Calculated properties

Crystal  Space group  Case  measured  Theory  Remark  Top optical phonon [cm-1]
ZrSiS  P4/nmm  +1.6% uniaxial strain along [100], other dimensions held  unstrained ZrSiS (tetragonal PbFCl-type, P4/nmm): highest zone-centre phonon 347 cm⁻¹ (single crystal, 300 K, Raman spectroscopy)  DFT-PBE  without LO-TO splitting  326
HfZrS4  I-4m2  -  -  DFT-PBE  without LO-TO splitting  319
titanium dioxide (TiO2)  Pnma, no. 62  under biaxial strain of -1.5% in the (001) plane  unstrained TiO2 (rutile, P42/mnm): highest zone-centre phonon 826 cm⁻¹ (B2g, highest Raman-active mode)  DFT-PBEsol  without LO-TO splitting  1011
Ge7Si  P3m1  +2% biaxial strain in the (0001) plane  -  GFN1-xTB (tight binding)  without LO-TO splitting  304
ScInO3  R32  -  -  DFT-PBEsol  without LO-TO splitting  612
BiAgSeTe  R3m  -  -  PET-OMat-S+D3(BJ) (machine-learned potential)  without LO-TO splitting  132
HgZnSeTe  P3m1, no. 156  +3% (11-20) biaxial strain, out-of-plane dimension fixed  -  PET-OMat-S (machine-learned potential)  without LO-TO splitting  168
ScInN2  C2/m  -  -  SevenNet-0 (machine-learned potential)  without LO-TO splitting  554
Li2BaGa2  I4/mmm, no. 139  -  -  DFT-PBE  without LO-TO splitting  294
Hf4AlN3  P6_3/mmc, no. 194  -  -  PET-MAD-S 1.6 (machine-learned potential)  without LO-TO splitting  543
Al2AsSb  Pmn2_1, no. 31  uniaxial strain ε = -4.5% along [010]  -  DFT-PBEsol  without LO-TO splitting  372
ZrMoN2  P-6m2  -  -  DFT-PBEsol  without LO-TO splitting  577